{"compound": "Tl2SnAs2S6", "space_group": "P-3", "method": "rev-vdW-DF2", "volume [Å3/atom]": 26, "measured": "volume 25.17 Å³/atom (diffraction)"}